Formula & Space group & System & Theory & Remark & Result & observed \\
\hline
hexagonal CaZnO2 & #187 & - & MACE-MPA-0 (machine-learned potential) & - & mean atomic volume 14.3 Å³/atom & - \\
monoclinic HfWMo2N4 & #10 & sheared by +1.5% between the [010] and [100] axes & GGA-PBE & - & average nearest-neighbor distance ⟨dNN⟩ 2.197 angstrom; shortest W–X distance (X in the first shell) 2.189 angstrom; longest W–neighbour distance in the first coordination sphere 2.193 angstrom & - \\
monoclinic InGaAlAs3 & #8 & Cm site ordering, fraction of unlike pairs = 57% & GGA-PBEsol & doubtful: it includes the strain energy of another functional's geometry & formation energy per atom -0.30 eV atom⁻¹ & - \\
Zn2NiO3 & P-3m1 & -2% biaxial strain in the (0001) plane & GGA-PBE & - & largest single-site spin moment (m_max) 1.530 μ_B; strain energy per atom 7.193 meV per atom; mean in-plane stress σ∥ (positive = tensile) -5.940 GPa & - \\
ZnAl2O4 spinel & #227 & - & SevenNet-l3i5 (machine-learned potential) & - & VRH shear modulus G 95.72 GPa; Young's modulus (Voigt–Reuss–Hill average) 246.2 GPa; elastic modulus C11 270.1 GPa; elastic modulus C12 152.1 GPa; elastic modulus C44 132.4 GPa; ν_VRH 0.286 & shear modulus = 95.1 GPa (gahnite, Voigt-Reuss-Hill average, Brillouin scattering), Young's modulus = 242 GPa (spinel, ceramic, fully dense), C11 = 295 GPa (spinel, single crystal, 298 K, Brillouin scattering), C12 = 163 GPa (spinel, single crystal, 298 K, Brillouin scattering), C44 = 139 GPa (spinel, single crystal, 298 K, Brillouin scattering) \\
GeSi11 & C2 & - & DFT-LDA & - & lowest Γ-point phonon frequency excluding acoustic modes (imaginary reported as negative) 117.7 cm-1 & - \\
rutile TiO2 & - & uniaxial strain ∥ [001]: +3% & DFT-LDA & - & theoretical smallest direct gap 1.720 eV & unstrained TiO2 (rutile, P42/mnm): smallest direct gap = 3.2 eV \\
monoclinic Al7N2P3As2 & #8 & - & DFT-LDA & - & hole effective mass (harmonic mean over directions) 0.473 m₀ & - \\
3R-MoS2 & #160 & under an applied pressure of 1.5 GPa & DFT-LDA & - & theoretical band gap 0.58 eV & - \\
trigonal TiWN & #156 & uniaxial strain ∥ [0001]: +3% & PET-OMAD-S (machine-learned potential) & - & mean atomic volume 12.0 Å³/atom & - \\
monoclinic Ag4SiCO6 & #5 & - & GGA-PBE & - & average of the 4 shortest interatomic distances from the Ag site 2.489 angstrom & - \\
trigonal ordered CaCl1.5Br0.5 & #156 & - & GW (G0W0@PBE) & doubtful: differences from other cells or methods may come from unequal k-meshes, smearings or other settings & theoretical smallest direct gap 7.759 eV & - \\
thortveitite-type Mn2P2O7 & #12 & ε_biax = -0.5% in the (100) plane & AM05 & - & total magnetic moment per atom 0.91 μB/atom & - \\
stishovite (SiO2) & #136 & sheared by +1.2% between the [001] and [100] axes & HSE06@PBE & - & theoretical smallest direct gap 7.155 eV & unstrained SiO2 (P42/mnm): optical gap = 8.75 eV (single crystal, 290 K, optical absorption threshold) \\
trigonal ordered AlSe0.75S0.25 & #156 & - & GW (G0W0@PBE) & - & theoretical band gap 2.03 eV & - \\
monoclinic InGaAl2P4 & #6 & uniaxial strain ∥ [010]: +0.75% & r²SCAN & - & mean atomic volume 21.7 Å³/atom & - \\